Calculated properties

ZrS₃ (space group P2₁/m) (+1% uniaxial strain along [100]) was studied in PET-OMat-S+D3(BJ) (machine-learned potential), where its lowest zone-center optical phonon frequency (negative if imaginary) equals 74.33 1/cm.

Sr₂Ni₂Si₅Ge (space group Amm2) (at 6 GPa) was studied in HSE, where its calculated band-gap energy equals 0.00 eV.

In the lab, Li6PO5Br (F-43m) shows a = 8.297 Å (X-ray diffraction). Within r²SCAN, Li₆PO₅Br (space group F-43m) is found to have a density ρ of 2.728 g cm⁻³, a mean distance to the closest neighbouring atom of 1.857 Å, a lattice parameter a of 8.272 Å and a ⟨d⟩ from the Br site to its 12 NNs of 2.928 Å.

Al₂STe₂ (space group I4₁md) was studied in GGA-PBEsol (remark: doubtful), where its conduction-band effective mass equals 0.43 m₀.

Zn₅SeTe₄ (space group I-4) was studied in PBE0-1/3, where its calculated minimum direct energy gap equals 3.351 eV.

Within GGA-PBEsol, Ga₄PAs₂Sb (space group R3m) (remark: without LO-TO splitting) is found to have a highest Γ-point phonon frequency of 351 1/cm.

Within r²SCAN, Hg₂Zn₂S₃Se (space group P3m1) (remark: doubtful: the gap is so narrow that the bands may be inverted) is found to have a conduction-band effective mass of 0.06 m₀.

TiAuGa₂ (space group P4/mmm) (on the lattice of TiAuAl2) was studied in MACE-MPA-0 (machine-learned potential) (remark: without LO-TO splitting), where its highest Γ-point phonon frequency equals 220 1/cm.

Within mBJ, KYS2 (space group P63/mmc) is found to have a calculated minimum direct energy gap of 3.965 eV.

Within SCAN+rVV10, BaCaS₂ (space group P6₃/mmc) is found to have a volume of 27.2 Å³ per atom.

Within HSE, PbGeSiN₄ (space group Imma) (on the lattice of SnGeSiN4) is found to have a calculated band-gap energy of 1.50 eV.

Within GGA-PBEsol, MgInGa₄Se₈ (space group F-43m) is found to have a volume of 23.2 Å³ per atom.

Within GGA-PBEsol, Ca3PtO4 (space group I4/mmm) is found to have a volume of 13.4 Å³ per atom.

HfRhP (space group P-62m) (on the lattice of TaRhP) was studied in revTPSS, where its near-Fermi-level density of states (DOS, window half-width ≈ 0.2 eV) equals 0.503 states/eV per atom.

Within SevenNet-0 (machine-learned potential), WNbGe₂Si₂ (space group Cm) (remark: without LO-TO splitting) is found to have a highest Γ-point phonon frequency of 315 1/cm.

orthorhombic NiGe (+1.6% biaxial strain in the (010) plane, other dimensions held) was studied in vdW-DF2, where its near-Fermi-level density of states (DOS, window half-width ≈ 0.2 eV) equals 0.349 states/eV per atom.

Sr₃As₂ (space group P-3m1) was studied in GGA-PBEsol (remark: doubtful), where its ε_s equals 17.7.

In₂SnPb (space group I-4m2) (+1% uniaxial strain along [010]) was studied in PET-OMAD-S (machine-learned potential) (remark: doubtful: it relaxed to a cell whose proportions differ from the given one's by over 8%), where its strain energy equals 0.165 meV atom⁻¹ and its uniaxial stress (tension positive) equals 0.187 GPa.

Y₂RhGe (space group Amm2) was studied in r²SCAN, where its formation energy per atom equals -0.94 eV atom⁻¹.

Within TASK, GeSi₃ (space group Pmmn) is found to have a calculated band-gap energy of 1.03 eV.

TaIrNi (space group Imm2) was studied in DFT-LDA (remark: doubtful: it includes the strain energy of another functional's geometry), where its formation energy per atom equals -0.44 eV atom⁻¹.

MgHfAu₂ (space group Fm-3m) was studied in LAK, where its formation energy per atom equals -0.49 eV atom⁻¹.

Within HSE12s, CoAl₂ (space group Cmcm) is found to have a calculated band-gap energy of 0.00 eV.

Within GGA-PBEsol, Cs₂Ta₂TeSSe₄ (space group P1) (on the lattice of Cs2V2TeSSe4) is found to have a lowest zone-center optical phonon frequency (negative if imaginary) of 39.15 1/cm.

Y₂Fe₂CSi₂ (space group C2/m) (at 6 GPa) was studied in mBEEF, where its near-Fermi-level density of states (DOS, window half-width ≈ 0.2 eV) equals 0.421 states/eV per atom.

Experiment gives AlAs (F-43m) a band gap of 2.15 eV (zincblende, 300 K, indirect). Within PBE0@PBE, zinc-blende AlAs (space group F-43m) is found to have a calculated band-gap energy of 2.73 eV.

Within B1WC, Ba₂Sr₂O₃ (space group Cmm2) is found to have a calculated band-gap energy of 0.86 eV.

BiAlO3 (space group R-3) (on the lattice of BiGaO3) was studied in r²SCAN+D3(BJ), where its lowest zone-center optical phonon frequency (negative if imaginary) equals 108.5 1/cm.

LaIrGaN (space group P4/nmm) was studied in PET-OMAD-S (machine-learned potential), where its volume equals 17.2 Å³ per atom.

LuYTl₂Te₃S (space group Pm) (on the lattice of LaYTl2Te3S) was studied in HSE, where its calculated minimum direct energy gap equals 1.895 eV.

In the lab, unstrained ZrO2 (phase not stated) shows a band gap of 5.8 eV (indirect). Within HSE, ZrO₂ (space group Pbca) (on the lattice of SnO2) is found to have a calculated band-gap energy of 5.59 eV.

Within PET-MAD-S 1.6 (machine-learned potential), In₂Ga₂P₃As (space group P3m1) is found to have a volume of 23.6 Å³ per atom.